Computed values

GGA-PBE gives a (010) slab of ordered WGe0.5Si1.5 (Amm2) (film 9.2 angstroms in thickness) a vacuum work function of 4.37 eV. rSCAN predicts that a (001) slab of NaSi2 (P4_132) (film 8.0 angstroms in thickness) has a vacuum work function of 3.04 eV. LDA gives a (110) surface slab of Ni2ZnGa (thickness of about 8 Å, with substitution of the outermost Ga by Pb) a vacuum work function of 4.32 eV. GGA-PBEsol gives a (010) slab of RhCo (Amm2) (film 3.7 angstroms in thickness) a vacuum work function of 4.92 eV. GGA-PBE gives a (11-20) film of NbN (about 8 Å thick) a vacuum work function of 3.91 eV. HSE predicts that the (001) surface of B20 RhSi (P213) (7.1 Å film) has a vacuum work function of 4.76 eV. PBEsol+D3 predicts that a (11-20) slab of ordered Ga0.4Al0.6As0.2Sb0.8 (R3m) (film 6.4 angstroms in thickness) (remark: doubtful) has a vacuum work function of 4.78 eV. r²SCAN gives the (100) surface of ThCo2As2 (P4/nmm) (6.2 Å film) (remark: doubtful) a vacuum work function of 3.82 eV. GGA-PBEsol predicts that a (10-10) slab of HfTa2C3 (P-3m1) (film 11.0 angstroms in thickness) has a vacuum work function of 4.48 eV. GGA-PBEsol predicts that a (001) slab of titanium nitride (film 10.6 angstroms in thickness) has a vacuum work function of 3.00 eV. Measurements on TiN (Fm-3m) find a work function of 4.7 eV. GGA-PBEsol gives a (100) slab of ordered TiSi0.5Ge0.5 (Pmn2_1) (film 9.2 angstroms in thickness) a vacuum work function of 3.94 eV. LDA gives the (001) surface of Ni3Zn2Sn2 (C2/m) (9.4 Å film) a vacuum work function of 4.27 eV. LDA gives a 2D sheet of 3R graphite (carbon) (1L nanosheet) (remark: doubtful) a vacuum work function of 4.45 eV. In experiments on C (graphene monolayer, P63/mmc), the work function is 4.4 eV (monolayer, UPS). AM05 predicts that a (10-11) slab of LaCu2 (P6/mmm) (film 10.5 angstroms in thickness) has a vacuum work function of 1.85 eV. GGA-PBEsol gives a (001) slab of RuIn3 (P4_2/mnm) (film 10.9 angstroms in thickness) a vacuum work function of 4.28 eV. GGA-PBE gives a (100) film of TiSi (about 11 Å thick) a vacuum work function of 3.83 eV. GGA-PBEsol predicts that a (001) slab of gold (film 8.2 angstroms in thickness) has a vacuum work function of 5.20 eV. Measurements on the (001) surface of Au (Fm-3m) find a work function of 5.47 eV (fcc, single crystal, (001) face). LDA predicts that a (11-20) slab of WC-type vanadium nitride (film 8.1 angstroms in thickness) has a vacuum work function of 4.46 eV. As measured, VN (Fm-3m) has a work function of 2.75 eV (thermionic emission). r²SCAN+SOC predicts that the (001) surface of HfTiN2 (Pmmn) (12.5 Å film) has a vacuum work function of 3.69 eV. PW91 predicts that a (110) slab of B1 indium monoselenide (film 6.3 angstroms in thickness) has a vacuum work function of 4.57 eV. Experimentally, InSe (R3m) has a work function of 4.5 eV ((001) face, XPS secondary-electron cutoff). WC predicts that a (001) slab of cubic nickel diphosphide (film 13.5 angstroms in thickness) has a vacuum work function of 4.98 eV. LDA gives a 2D sheet of ScSbSe2Te (R3m) (number of layers: 2) (remark: doubtful) a vacuum work function of 3.95 eV. LDA predicts that the (11-20) surface of HfZr (P-6m2) (9.7 Å film) has a vacuum work function of 2.87 eV. GGA-PBE predicts that a (11-20) surface slab of TiCu (thickness t ≈ 8 Å) has a vacuum work function of 3.18 eV. GGA-PBEsol predicts that a (100) slab of IrPdGe (P4/nmm) (film 5.8 angstroms in thickness) has a vacuum work function of 4.96 eV. r²SCAN gives a (11-20) slab of ordered TaAs0.5P0.5 (P-6m2) (film 5.0 angstroms in thickness) a vacuum work function of 4.49 eV. GGA-PBE predicts that a (100) slab of TiNiGe2 (Pmn2_1) (film 7.8 angstroms in thickness) has a vacuum work function of 4.28 eV. r²SCAN gives the (110) surface of B2 RuAl (Pm-3m) (6.3 Å film) a vacuum work function of 4.74 eV. PBE+D3(BJ) predicts that a sheet of Hf3TiSe8 (C2/m) (2 layers) has a vacuum work function of 5.27 eV. r²SCAN predicts that a (100) slab of SrSnP (P4/nmm) (film 10.8 angstroms in thickness) has a vacuum work function of 3.54 eV. r²SCAN predicts that a (110) surface slab of tantalum carbide (thickness of about 9 Å, with substitution of the outermost Ta by Nb) has a vacuum work function of 3.74 eV. GGA-PBEsol gives a (001) slab of MnFe2 (Fmmm) (film 5.9 angstroms in thickness) a vacuum work function of 5.01 eV.